Simulation summary

At the r2SCAN level, hexagonal scandium thallium sulfide (ScTlS$_{2}$) (P6$_{3}$/mmc, No. 194) (under biaxial strain of -1% in the (10-10) plane) shows a lowest optical-branch frequency at the BZ center (negative for an imaginary mode) of 35.09 cm-1, a mean clamped-ion dielectric constant of 7.976 and an orientationally averaged refractive index in the long-wavelength limit of 2.824.
At the WC level, a two-dimensional crystal of hafnium tin sulfide (HfSnS$_{4}$) shows an ionization potential (IP) of 6.60 eV.
At the HSE06@PBE level, hexagonal lanthana (P-3m1, No. 164) (under biaxial strain of +0.75% in the (10-10) plane) shows a calculated energy gap of 5.71 eV. In the lab, unstrained La2O3 (P-3m1) shows a band gap of 6.0 eV (indirect, approximate).
According to PBEsol, CaCu5-type YCo$_{5}$ (under biaxial strain of +0.75% in the (0001) plane) has an ε$_{zz}$ (z normal to the (0001) plane) of -0.585 %.
At the r2SCAN level, B2 LaAg shows an elastic stiffness c44 of 22.36 GPa, a Voigt-Reuss-Hill Poisson ratio ν$_{VRH}$ of 0.368, an aggregate compressional wave velocity V$_{P}$ of 3.213 km s⁻¹, a transverse sound velocity v$_{t}$ of the polycrystalline aggregate of 1.469 km s⁻¹ and an elastic-constant Debye temperature T$_{D}$ of 162.8 K. Experiment gives LaAg (Pm-3m) a C44 of 20.9 GPa (270 K, elastic constant measurement) and a Debye temperature of 125 K (cubic, calorimetric).
According to PBEsol, Ge2N2O (Cmc21) (-1% uniaxial strain along [001]) has a calculated smallest direct gap of 2.876 eV.
According to r2SCAN, tetragonal ordered PbTi$_{0.5}$Hf$_{0.5}$O$_{3}$ (P4/mmm, No. 123) (under 4 GPa) has a relative volume change of -2.031 %.
At the r2SCAN level, tetragonal ordered Sr$_{0.5}$Ca$_{0.5}$TiO$_{3}$ (I-42m, No. 121) (uniaxial strain ε = +1% along [110]) shows an elastic strain energy of 0.878 meV atom⁻¹ and a uniaxial stress (+ tensile, − compressive) of 2.672 GPa.
According to SevenNet-l3i5 (machine-learned potential), hexagonal sodium zinc manganese oxide (Na$_{2}$ZnMnO$_{4}$) (P-6m2, No. 187) has a Voigt–Reuss–Hill shear modulus of 22.40 GPa, a Young's modulus (Voigt–Reuss–Hill average) of 59.74 GPa, an elastic stiffness c11 of 92.96 GPa, an elastic stiffness c12 of 64.25 GPa, an elastic stiffness c13 of 39.58 GPa and an elastic stiffness c33 of 76.80 GPa.
At the AM05 level, hexagonal aluminum nitride (P6$_{3}$/mmc, No. 194) (initially NiAs-type) shows an enthalpy of formation of -1.25 eV per atom. As measured, AlN (P63mc) has a formation enthalpy of -318 kJ/mol (298 K, Kubaschewski thermochemical tables).
According to PBE, LuNiTl4 (Cmcm) has an enthalpy of formation of 0.02 eV per atom.
At the PBEsol level, AuGaSbCl (R3m) (at 1.5 GPa) shows a V/N of 22.8 Å³ per atom.
According to PBE, trigonal Al$_{3}$NSb$_{2}$ (P3m1, No. 156) has a DOS within ~0.2 eV of E$_{F}$ of 0.243 states/eV per atom.
According to SevenNet-0 (machine-learned potential), hexagonal vanadium chromium nitride (VCr$_{2}$N$_{3}$) (P-6m2, No. 187) has a Voigt–Reuss–Hill shear modulus of 103.7 GPa, a Young's modulus (Voigt–Reuss–Hill average) of 283.7 GPa, an elastic stiffness c11 of 449.5 GPa, an elastic stiffness c12 of 304.9 GPa, an elastic stiffness c13 of 235.4 GPa and an elastic stiffness c33 of 844.1 GPa.
At the WC level, trigonal strontium disilicide (P-3m1, No. 164) shows an elastic-constant Debye temperature T$_{D}$ of 368.3 K. Measurements on SrSi2 (P4332) find a Debye temperature of 380 K (polycrystal, from elastic constants, quoted from Hashimoto et al.).
According to PBEsol, CoPtGeSi (P4mm) has a V/N of 13.5 Å³ per atom.
According to SevenNet-0 (machine-learned potential), CuZn2O3 (P3m1) has an enthalpy of formation of -1.13 eV per atom.
At the MACE-MPA-0 (machine-learned potential) level, orthorhombic scandium aluminum gallium nitride (Sc$_{3}$Al$_{2}$GaN$_{6}$) (Pmm2, No. 25) shows an enthalpy of formation of -1.32 eV per atom.
According to LDA, monoclinic CSi$_{11}$ (C2, No. 5) has a V/N of 17.6 Å³ per atom.
According to r2SCAN, tetragonal strontium bismuth niobium oxide (Sr$_{2}$BiNbO$_{6}$) (P4/mmm, No. 123) has a DOS within ~0.2 eV of E$_{F}$ of 0.124 states/eV per atom.
At the PBE level, monoclinic cesium bisulfate (under biaxial strain of -1.5% in the (100) plane) shows a lattice constant a of 8.452 angstrom, a cell parameter along the b axis of 5.895 angstrom, a c lattice constant of 11.14 angstrom, a crystallographic density D$_{x}$ of 3.153 g/cm³, a mean nearest-neighbor separation of 1.584 angstrom and a shortest bond length from O to its first coordination sphere of 1.031 angstrom. As measured, CsHSO4 (P21/c) has a = 7.781, b = 8.147, c = 7.722 Å (single crystal, single-crystal X-ray diffraction, on the paper's own axes). As measured, unstrained CsHSO4 (P21/c) has a density of 3.352 g/cm³ (289 K).
According to PET-OMat-S (machine-learned potential), rhombohedral Cr$_{2}$CO (R-3m, No. 166) (remark: not the ground state) has a Voigt–Reuss–Hill shear modulus of 112.3 GPa, a Young's modulus (Voigt–Reuss–Hill average) of 267.0 GPa, an elastic stiffness c11 of 284.4 GPa, an elastic stiffness c12 of 33.66 GPa, an elastic stiffness c13 of 89.86 GPa and an elastic stiffness c33 of 302.2 GPa.
According to r2SCAN, TiSnS3Se (P3m1) has a DOS within ~0.4 eV of E$_{F}$ of 0.374 states/eV per atom.
According to MACE-MPA-0 (machine-learned potential), cubic Ni-Hf compound NiHf$_{2}$ (Fm-3m, No. 225) has a lowest optical-branch frequency at the BZ center (negative for an imaginary mode) of 81.05 cm-1.
According to PBEsol, cubic ruthenium silicide (RuSi$_{2}$) (Fm-3m, No. 225) has a V/N of 14.9 Å³ per atom.
At the PBEsol level, orthorhombic ordered Ge$_{0.5}$Sn$_{0.5}$O$_{2}$ (Cmmm, No. 65) shows a V/N of 10.8 Å³ per atom.
At the PBE level, W4S7Se (P3m1) (at 1 GPa) shows a calculated smallest direct gap of 1.423 eV.
According to LDA (VWN), tetragonal vanadium dioxyfluoride (P4/mmm, No. 123) has a DOS within ~0.2 eV of E$_{F}$ of 0.296 states/eV per atom and a mean Fermi speed of 3.087 10⁵ m/s.
According to PBEsol, tetragonal potassium lanthanum tin oxide (KLaSn$_{2}$O$_{6}$) (P4/mmm, No. 123) (starting from the monoclinic Cm structure) has a calculated energy gap of 1.50 eV.
At the PBEsol level, monoclinic ordered Hf$_{1.5}$Zr$_{1.5}$O (C2, No. 5) ((001) biaxial strain, ε$_{∥}$ = +2%, ε$_{⊥}$ = 0) shows a mean nearest-neighbor separation of 2.254 angstrom, a shortest bond length from O to its first coordination sphere of 2.239 angstrom and a longest O–neighbour distance in the first coordination sphere of 2.289 angstrom.
At the PBE level, tetragonal Cd$_{3}$S$_{2}$Se (I4/mmm, No. 139) (remark: doubtful) shows a DOS within ~0.2 eV of E$_{F}$ of 0.073 states/eV per atom.
According to PBE, CoPt2Ni (Cmmm) (remark: not the ground state) has a DOS within ~0.4 eV of E$_{F}$ of 1.505 states/eV per atom and a largest local magnetic moment (spin contribution) of 1.865 μB.